{"compound": "Hg3S2Se", "space_group": "P63mc", "method": "r2SCAN meta-GGA", "mean atomic volume [Å3/atom]": 27.3}
{"compound": "3R-TaSe2", "system": "at 6 GPa", "experimental value": "TaSe2 (P63/mmc) at ambient pressure: volume 21.75 Å³/atom (diffraction)", "method": "rev-vdW-DF2", "mean atomic volume [Å3/atom]": 20.0}
{"compound": "BaAu2AlSn", "space_group": "P4/nmm", "method": "PET-MAD-S 1.6 (machine-learned potential)", "mean atomic volume [Å3/atom]": 24.5}
{"compound": "Pt4S", "space_group": "P-421c", "system": "at 10 GPa", "method": "rMS-RPBEl", "mean atomic volume [Å3/atom]": 14.3}
{"compound": "Fe2ZnAl", "space_group": "I4/mmm", "system": "spins ferromagnetic", "method": "DFT (PBEsol)", "mean atomic volume [Å3/atom]": 12.1}
{"compound": "NpBr3", "space_group": "P63/m", "experimental value": "volume 29.73 Å³/atom (diffraction)", "method": "PBEsol+U", "mean atomic volume [Å3/atom]": 29.4}
{"compound": "AgZr3C2", "space_group": "P63/mmc", "method": "PET-OMat-S (machine-learned potential)", "mean atomic volume [Å3/atom]": 16.0}
{"compound": "Cr2N", "space_group": "I41/amd", "experimental value": "Cr2N (P-31m): volume 9.97 Å³/atom (diffraction)", "method": "r2SCAN meta-GGA", "mean atomic volume [Å3/atom]": 9.3}